{"formula": "Sm3MnGaS7", "sg": "No. 173", "xc": "r2SCAN meta-GGA", "remark": "4f moments left out", "net magnetic moment μ [μB/atom]": 0.0}
{"formula": "AlAsO3", "sg": "No. 148", "xc": "HSE06 hybrid DFT", "calculated minimum direct band gap [eV]": 5.84}
{"formula": "Y5Zn2Sb", "sg": "No. 140", "xc": "r2SCAN meta-GGA", "middle principal plasma frequency normalised by the highest": 0.91, "solar-weighted absorptance of a planar surface [%]": 46, "daylight transmittance at a film thickness of 200 nm [%]": 0.00, "−Re(ε)/Im(ε) at a wavelength of 555 nm": 0.31, "power reflection coefficient at 555 nm [%]": 47, "reflectivity difference ΔR between polarisations at λ = 555 nm [points]": 23}
{"formula": "SrLaIr", "sg": "No. 62", "xc": "r2SCAN meta-GGA", "volume per atom [A^3/atom]": 29}
{"formula": "LiEr4Ge4", "sg": "Pnma", "xc": "r2SCAN meta-GGA", "bulk modulus K [GPa]": 78}
{"formula": "La3In5O12", "sg": "No. 6", "xc": "r²SCANh", "remark": "without LO-TO splitting", "highest Γ-point phonon frequency [cm-1]": 628}
{"formula": "YPO4", "sg": "P21/c", "xc": "HSE06 hybrid DFT", "calculated band-gap energy [eV]": 7.7, "observed": "YPO4 (I41/amd): optical gap = 8.55 eV (powder, 7 K, exciton peak in VUV luminescence excitation spectrum)"}
{"formula": "Tl3AsSe4", "sg": "Pnma", "xc": "HSEsol", "calculated minimum direct band gap [eV]": 1.39, "calculated E_g (with SOC) [eV]": 1.23, "mass per unit volume [g/cm^3]": 7.08, "decomposition energy (negative if stable) [meV atom⁻¹]": -12}
{"formula": "Ba5Nb4O15", "sg": "No. 164", "xc": "r2SCAN meta-GGA", "mass per unit volume [g/cm^3]": 6.24, "decomposition energy (negative if stable) [meV atom⁻¹]": -42, "cohesive energy [eV atom⁻¹]": 6.48}
{"formula": "roquesite (CuInS2)", "case": "temperature: 300, mass of: In, mass: 63.5", "xc": "Boltzmann equation in r²SCAN, with In's mass set to 63.5", "coherence fraction κ_C/(κ_P + κ_C) at 300 K from r2SCAN BTE calculations with one element's mass modified [%]": 2.05, "4-phonon to total scattering rate ratio τ_4ph⁻¹/τ_tot⁻¹ for heat-carrying modes with one element's mass rescaled (phonon BTE, r2SCAN, 300 K) [%]": 19.4, "phonon MFP at 50% κ_L accumulation at 300 K from the r2SCAN BTE with the atomic mass of one element modified [nm]": 166.0, "BTE-calculated LTC along the a axis at 300 K using r2SCAN with one element assigned a different mass [W/m·K]": 7.25, "κ_L along b at 300 K (r2SCAN, phonon BTE, modified mass for one element) [W/m·K]": 7.25, "r²SCAN Boltzmann transport lattice thermal conductivity κ_lat along c at 300 K with an artificial mass for one element [W/m·K]": 7.69}
{"formula": "Ni3(AsO4)2", "sg": "No. 64", "case": "temperature: 300", "xc": "Boltzmann equation in the hybrid HSE06", "remark": "without scattering by spins", "direction-averaged lattice thermal conductivity κ_lat at 300 K from the HSE06 phonon BTE [W/m·K]": 12.74, "lattice thermal conductivity along the least conductive direction at 300 K (BTE, HSE06) [W/m·K]": 10.96, "ratio of κ_L along the most conductive direction to that along the least conductive at 300 K (Boltzmann transport, HSE06)": 1.33}
{"formula": "CdAl4O7", "sg": "No. 15", "xc": "r2SCAN meta-GGA", "volume per atom [A^3/atom]": 12}
{"formula": "hexagonal GaN", "xc": "G₀W₀@r²SCAN, before the exciton", "calculated fundamental gap from G0W0 without electron–hole interaction [eV]": 3.50}
{"formula": "Cu2ZnSiTe2S2", "sg": "No. 5", "xc": "strained cells' levels (r²SCAN, without spin-orbit coupling)", "deformation potential constant E_1 for electrons [eV]": 5.6}
{"formula": "Mg2CdZn2Se5", "sg": "No. 5", "xc": "r2SCAN meta-GGA", "bulk modulus K [GPa]": 56}
{"formula": "Mg2SbN3", "sg": "No. 12", "xc": "r2SCAN meta-GGA", "bulk modulus K [GPa]": 168}
{"formula": "SmLuO3", "sg": "Pnma", "xc": "r²SCAN+rVV10", "heat of formation [eV atom⁻¹]": -3.8}
{"formula": "K2HgSnSe4", "sg": "No. 121", "xc": "HSE06 hybrid DFT", "heat of formation [eV atom⁻¹]": -0.8}
{"formula": "(110)-oriented NdPt3B surface", "sg": "No. 99", "xc": "r2SCAN meta-GGA", "γ_surf [J m⁻²]": 1.5}
{"formula": "Sc5N4", "sg": "No. 166", "xc": "r²SCAN, with independent particles", "imaginary refractive index k of the film at 365 nm": 0.88, "index of refraction of the film at 365 nm": 2.77}
{"formula": "Cu4Au3Al2", "sg": "No. 2", "xc": "r2SCAN meta-GGA", "bulk modulus K [GPa]": 151}
{"formula": "Pb2YSbO6", "sg": "No. 15", "xc": "r2SCAN meta-GGA", "heat of formation [eV atom⁻¹]": -2.1}
{"formula": "NiGa5", "sg": "No. 140", "xc": "linear response in r²SCAN", "EPC constant λ": 0.33}
{"formula": "SiAs4Se8", "sg": "No. 21", "xc": "r²SCAN+rVV10", "net magnetic moment μ [μB/atom]": 0.0}